Simulation summary

1. SnSc3Te2 [Immm]: r2SCAN+rVV10 bulk modulus K 67 GPa
2. silicon monoselenide (SiSe) [C2/m]: r2SCAN+rVV10 formation enthalpy -0.28 eV per atom
3. Sc5SiSe4 [I4/m]: DFT-r2SCAN G 52 GPa, tensile modulus 128 GPa
4. MgGa2SnN4 [I-42m]: DFT-HSE06 magnetic moment per atom 0.00 μB/atom
5. Nb2BS MAX phase: r2SCAN+D4 formation enthalpy -1.05 eV per atom
6. Hg4SeS3 [Pmn21]: r2SCAN+rVV10 G 13 GPa, tensile modulus 35 GPa
7. NbHf2C2 [C2/c]: r2SCAN, harmonic r2SCAN frequency of the lowest optical mode at Γ (negative values denote imaginary frequencies) 92 cm-1, highest Γ-point phonon frequency without LO-TO splitting (r2SCAN) 640 cm-1, lowest wavenumber of the cell-doubling phonons calculated with r2SCAN (negative if imaginary) 53 cm-1, softest unstable phonon frequency calculated with the r2SCAN functional (negative, or 0 if there is none) 0 cm-1, maximum phonon frequency (r2SCAN) 640 cm-1, r²SCAN mean phonon frequency 327 cm-1
8. SnAgY(30-31) surface [P-62m]: DFT-r2SCAN E_surf 1.17 J/m²
9. tricobalt boride (Co3B) [Pnma], (001)-oriented surface: DFT-r2SCAN E_surf 2.65 J/m²
10. TeSe4 [Cc]: r2SCAN+rVV10 magnetic moment per atom 0.00 μB/atom
11. barium zinc niobium oxide (Ba3ZnNb2O9) [P-3m1], neutral niobium vacancy (V_Nb), Nb-rich: DFT-r2SCAN formation energy 13.70 eV
12. Bi2Se2S [Pnma]: DFT-HSE06 calculated smallest valence-to-conduction band separation at the same k-point 1.56 eV
13. orpiment (arsenious sulfide), (010)-oriented surface: r2SCAN+D4 valence band maximum below the vacuum level 6.04 eV
14. BaTe4O9 [C2/c]: DFT-HSE06 atomic volume 17.5 Å3/atom; vs experimental value: volume 16.88 Å³/atom (293 K, diffraction)
15. dilithium tungstate(IV): DFT-r2SCAN magnetic moment per atom 0.00 μB/atom
16. GdNi3 [R-3m], (10-11) surface: DFT-r2SCAN E_surf 1.78 J/m²